DFT results

When MoNbCN (R3m) (at 6 GPa) is calculated with GGA-PBE, the volumetric change is -2.046 %. When TaSi3C4 (#156) (uniaxially strained by +1.6% along [0001]) is calculated with GGA-PBE, the lattice constant a is 3.156 angstrom, the lattice constant c is 10.79 angstrom, the volumetric mass density is 5.590 g/cm^3, the mean nearest-neighbor separation is 1.935 angstrom, the minimum first-shell distance around Ta is 2.053 angstrom and the d_max from Ta to its first coordination shell is 2.201 angstrom. When YGa2AlN4 (#6) is calculated with PET-OMAD-S (machine-learned potential), the enthalpy of formation is -0.98 eV atom⁻¹. When CaMnPb (Imm2) is calculated with GGA-PBE, the V/N is 25.6 Å3/atom. When CuCdGaO3 (P3m1) (on the lattice of CuCdInO3) is calculated with r²SCAN, the mean nearest-neighbor separation is 2.150 angstrom and the mean bond length between the Ga site and its 6 nearest neighbours is 2.157 angstrom. When TaNbIr2 (P4/mmm) is calculated with GGA-PBEsol, the softest optical mode frequency at q = 0 (negative if unstable) is 91.71 cm^-1. We ran PBE+D3(BJ) on MoReSn2S8 (#156) (uniaxially strained by -2.4% along [11-20]) and found that its mean transverse strain ε_trans is 0.635 %. We ran GGA-PBE on Pb2GeS3 (P-3m1) (+2.4% biaxial strain in the (0001) plane, other dimensions held) and found that its calculated lowest direct bandgap is 0.435 eV. When unstrained Mo5Si3 (Mn5Si3 type, P63/mcm) is measured, a = 7.27, c = 4.992 Å (stabilised with traces of carbon). When unstrained Mo5Si3 (hexagonal, P63/mcm) is measured, the density is 8.17 g/cm³ (stabilized by carbon). When Mo5Si3 (P63/mcm) (-2% uniaxial strain along [0001]) is calculated with r²SCAN, the lattice constant a is 7.310 angstrom, the lattice constant c is 4.942 angstrom, the volumetric mass density is 8.189 g/cm^3, the mean nearest-neighbor separation is 2.506 angstrom, the minimum first-shell distance around Mo is 2.471 angstrom and the d_max from Mo to its first coordination shell is 3.086 angstrom. We ran r²SCAN on Ti2SiGe (#12) (+2% (001) biaxial strain, out-of-plane dimension fixed) and found that its average DOS within approximately ±0.2 eV of the Fermi level is 0.548 states/eV per atom, its E_strained − E_unstrained is 11.14 meV atom⁻¹ and its mean biaxial stress (tension positive) is 5.812 GPa. We ran GGA-PBEsol on Pt2Mo-type VNi2 (Immm) (-2% uniaxial strain along [010]) and found that its d_max from Ni to its first coordination shell is 2.527 angstrom and its mean transverse strain ε_trans is 0.901 %. We ran GGA-PBE on a sheet of TiSn2S6 (+1.5% biaxial strain in its plane) and found that its mean nearest-neighbor separation is 2.529 angstrom, its thickness t measured between outermost atomic centres is 2.937 angstrom, its minimum first-shell distance around Ti is 2.480 angstrom and its d_max from Ti to its first coordination shell is 2.503 angstrom. When Hf2TiO6 (#71) is calculated with TPSS, the calculated lowest direct bandgap is 1.726 eV. We ran GGA-PBE on PtNiSi2 (Pmn21) (-3.6% biaxial strain in the (010) plane) and found that its d_max from Ni to its first coordination shell is 2.936 angstrom and its strain along the (010) plane normal is 4.093 %. We ran GGA-PBE on Y5Si3C (#193) and found that its calculated band gap E_g is 0.00 eV. We ran GGA-PBE on Zr2TiPdSi4 (#6) (-2.4% biaxial strain parallel to (010)) and found that its average DOS within approximately ±0.2 eV of the Fermi level is 0.475 states/eV per atom. Experimentally, unstrained CuBr2 (C2/m) has a volume of 25.58 Å³/atom (293 K, diffraction). We ran PBE+D3(BJ) on CuBr2 (#12) (-1.6% biaxial strain parallel to (001)) and found that its V/N is 24.0 Å3/atom. We ran GGA-PBEsol on GaAl3O6 (R3) (+3% uniaxial strain along [0001], other dimensions held) and found that its average electron effective mass is 0.36 m_0. When unstrained CdCr2S4 (spinel, Fd-3m) is measured, the saturation moment per atom is 0.86 μB. We ran HSE06 on spinel CdCr2S4 (-0.5% biaxial strain parallel to (001)) and found that its total magnetic moment per atom is 0.86 Bohr magnetons per atom. We ran PET-OMat-S (machine-learned potential) on NbWSi4 (#38) (+1.5% biaxial strain parallel to (010)) and found that its E_strained − E_unstrained is 5.674 meV atom⁻¹ and its mean biaxial stress (tension positive) is 4.135 GPa. When LiAgO (#111) is calculated with GGA-PBE, the enthalpy of formation is -0.88 eV atom⁻¹. When Co2NiFe (#139) is calculated with PET-OMat-S (machine-learned potential), the Voigt–Reuss–Hill shear modulus is 83.33 GPa, the VRH Young's modulus is 215.0 GPa, the C11 is 232.6 GPa, the C12 is 149.9 GPa, the C13 is 135.8 GPa and the C33 is 229.1 GPa. When In2PI (#160) (under 1 GPa) is calculated with PBE+D3(BJ), the V/N is 32.1 Å3/atom. When Pb3ZrTi2O9 (Pmm2) (+0.8% biaxial strain in the (001) plane) is calculated with GGA-PBE, the lattice constant a is 3.978 angstrom, the b lattice parameter is 11.85 angstrom, the volumetric mass density is 7.372 g/cm^3, the mean nearest-neighbor separation is 2.024 angstrom, the minimum first-shell distance around O is 1.743 angstrom and the d_max from O to its first coordination shell is 2.135 angstrom.